When AlB2-type TaB2 [P6/mmm] (+3% biaxial strain in the (10-10) plane) is calculated with GGA-PBEsol, the volume per atom is 9 Å³/atom. Measurements on unstrained TaB2 (P6/mmm) find a volume of 8.90 Å³/atom (diffraction).
When Fe3Ta [Fm-3m] is calculated with HSE (remark: doubtful), the volume per atom is 14 Å³/atom.
We ran MACE-MPA-0 (machine-learned potential) on BiInS2 [R-3m] (+0.8% (0001) biaxial strain) and found that its volume per atom is 26 Å³/atom.
When Ga3InSb2As2 [R3m] (at 8 GPa) is calculated with GGA-PBEsol, the volume per atom is 24 Å³/atom.
We ran rVV10 on C12H18Cd2Cl4N6S2 [P-1] and found that its volume per atom is 12 Å³/atom. Measurements on it find a volume of 12.17 Å³/atom (150 K, diffraction).
When TiSi [P213] is calculated with r²SCAN, the volume per atom is 15 Å³/atom.
When Cu9Ca2Sr [R-3m] is calculated with PET-OMat-S (machine-learned potential), the volume per atom is 17 Å³/atom.
We ran CHGNet 0.3.0 (machine-learned potential) on Ti2CN [C2/m] (-3% strain applied along the [100] axis) and found that its volume per atom is 10 Å³/atom.
When Tl5Hf4Sc [P4/mmm] is calculated with PET-OMat-S (machine-learned potential), the volume per atom is 23 Å³/atom.
When LiO2 [Pa-3] is calculated with GGA-PBEsol, the volume per atom is 9 Å³/atom. Measurements on LiO2 (Fm-3m) find a volume of 8.59 Å³/atom (diffraction).
We ran HSE on matlockite-type CaFCl and found that its volume per atom is 17 Å³/atom. Experimentally, CaFCl (P4/nmm) has a volume of 17.23 Å³/atom (diffraction).
We ran PET-OMat-S (machine-learned potential) on VMo7 [P4/mmm] and found that its volume per atom is 15 Å³/atom.
When Ag2ZnGeSSe3 [Cm] is calculated with HSE, the volume per atom is 24 Å³/atom.
We ran SCAN+rVV10 on IrNiBaSi2 [I-4m2] and found that its volume per atom is 20 Å³/atom.
We ran PET-MAD-S 1.6 (machine-learned potential) on ordered Sn0.2Ge0.8Se [Immm] and found that its volume per atom is 23 Å³/atom.
We ran r²SCAN on Cu3Nb2 [I4/mmm] and found that its volume per atom is 14 Å³/atom.
We ran MACE-MPA-0 (machine-learned potential) on FeCuBr2I2 [C2] and found that its volume per atom is 37 Å³/atom.
We ran BEEF-vdW on SnMn3 [Fm-3m] (remark: not the ground state) and found that its volume per atom is 15 Å³/atom. In the lab, SnMn3 (P63/mmc) shows a volume of 15.77 Å³/atom (diffraction).
When RuIrO3 [Pm-3m] is calculated with MACE-MPA-0 (machine-learned potential), the volume per atom is 12 Å³/atom.
When Ga2Co2Se5 [P-3m1] (at 4.5 GPa) is calculated with rVV10, the volume per atom is 20 Å³/atom.
When Al2Cu2AgRh3 [Pmmm] (+1.6% strain applied along the [010] axis) is calculated with SevenNet-0 (machine-learned potential), the volume per atom is 14 Å³/atom.
We ran r²SCAN on Hf4GaGeSi2 [P-6m2] and found that its volume per atom is 20 Å³/atom.
When TlLi2AsS4 [I-42m] (+1% (100) biaxial strain) is calculated with GGA-PBEsol, the volume per atom is 22 Å³/atom.
We ran PET-OMAD-S (machine-learned potential) on CdZnSe2 [Pmc21] and found that its volume per atom is 25 Å³/atom.